Calculated properties

Q: What does LAK give for C15 HoRh₂?
A: The cell volume per atom is 18.2 Å3/atom.
As measured, it has a volume of 17.06 Å³/atom (diffraction).

Q: What does rVV10 give for CrB-type ScSi (space group Cmcm, no. 63)?
A: The cell volume per atom is 18.2 Å3/atom.

Q: What does r²SCAN0 give for La2S3 (space group Pnma)?
A: The cell volume per atom is 25.2 Å3/atom.
Experimentally, it has a volume of 25.78 Å³/atom (diffraction).

Task: estimate the MS2 result for rutile FeF₂.
Answer: cell volume per atom 12.1 Å3/atom
As measured, FeF2 (P42/mnm) has a volume of 12.17 Å³/atom (diffraction).

Q: What does vdW-DF2 give for wurtzite-stannite Cu₂MgSiS₄?
A: The cell volume per atom is 20.5 Å3/atom.
When it is measured, the volume is 18.83 Å³/atom (293 K, diffraction).

Task: estimate the PET-OMat (a learned potential that was trained on PBE), at its own relaxed structure and not DFT's result for fluorite-type CoSi₂ (space group Fm-3m, no. 225).
Answer: cell volume per atom 12.8 Å3/atom
Experimentally, it has a volume of 12.87 Å³/atom (diffraction).

Task: estimate the r²SCAN0 result for hexagonal VB₂.
Answer: cell volume per atom 7.5 Å3/atom
Experimentally, VB2 (P6/mmm) has a volume of 7.93 Å³/atom (295 K, diffraction).

Task: estimate the BEEF-vdW result for Ba₃Ho₂P₄S₁₆ (space group Pbcn, no. 60).
Answer: cell volume per atom 26.1 Å3/atom
When Ba3Ho2P4S16 (Pbcn) is measured, the volume is 24.58 Å³/atom (293 K, diffraction).

Task: estimate the optB86b-vdW result for body-centered cubic K.
Answer: cell volume per atom 70.1 Å3/atom
Experimentally, K (Im-3m) has a volume of 71.77 Å³/atom (66 K, diffraction).

Task: estimate the r²SCAN-L result for Na₂CdGe₂S₆ (space group Cc, no. 9).
Answer: cell volume per atom 24.2 Å3/atom
As measured, it has a volume of 23.93 Å³/atom (293 K, diffraction).

Task: estimate the BLYP result for monoclinic WO₂.
Answer: cell volume per atom 11.7 Å3/atom
When it is measured, the volume is 11.09 Å³/atom (diffraction).

Q: What does SCAN give for CdSb-type ZnAs?
A: The cell volume per atom is 19.2 Å3/atom.
Measurements on it find a volume of 19.46 Å³/atom (100 K, diffraction).